Simulation summary

KFeHf2O6 (potassium iron hafnium oxide) [#38]
functional: GGA-PBEsol
remark: not the ground state
V/N: 13.6 A^3/atom

SmNi2Ge [Pnma]
functional: GGA-PBE
V/N: 16.5 A^3/atom

Ge3S2Se [P2/m]
functional: GGA-PBEsol
V/N: 19.8 A^3/atom

CsCl-type LaIn [Pm-3m]
functional: GGA-PBEsol
V/N: 29.5 A^3/atom

ε-Bi2O3 [#56], -1% biaxial strain in the (100) plane
functional: PBE+D3
V/N: 18.5 A^3/atom
measured: unstrained Bi2O3 (Pccn): volume 17.62 Å³/atom (293 K, diffraction)

B2 MgAg [Pm-3m], at 8 GPa
functional: SCAN
V/N: 16.1 A^3/atom
measured: MgAg (Pm-3m) at ambient pressure: volume 16.85 Å³/atom (diffraction)

RbYS2 (rubidium yttrium sulfide) [#166]
functional: LDA
V/N: 25.5 A^3/atom
measured: volume 26.95 Å³/atom (302 K, diffraction)

SnSi3O8 [P-4m2]
functional: SevenNet-0 (machine-learned potential)
V/N: 19.8 A^3/atom

Ga2PAs [Pmn21]
functional: SCAN
V/N: 21.4 A^3/atom

NiAs-type CrSb, spins alternating (10-10) planes
functional: GGA-PBEsol
V/N: 19.4 A^3/atom
measured: CrSb (P63/mmc): volume 19.88 Å³/atom (diffraction)

Sb2Te3 [R-3m], +1% biaxial strain in the (0001) plane
functional: PBE+D3(BJ)
V/N: 31.7 A^3/atom
measured: unstrained Sb2Te3 (R-3m): volume 31.24 Å³/atom (diffraction)

chalcopyrite CuGaSe2, at 1 GPa
functional: PET-OMat-S (machine-learned potential)
V/N: 22.3 A^3/atom
measured: CuGaSe2 (I-42d) at ambient pressure: volume 21.76 Å³/atom (293 K, diffraction)

KFe2S6 (potassium iron sulfide) [#227]
functional: GGA-PBE
remark: not the ground state
V/N: 20.7 A^3/atom

intermetallic DyMo2Co10 [#71]
functional: GGA-PBE
V/N: 12.7 A^3/atom

intermetallic Li2PdIn [#216]
functional: PET-MAD-S 1.6 (machine-learned potential)
V/N: 16.0 A^3/atom

ordered CdS0.2Se0.8 [#166]
functional: GGA-PBEsol
V/N: 21.9 A^3/atom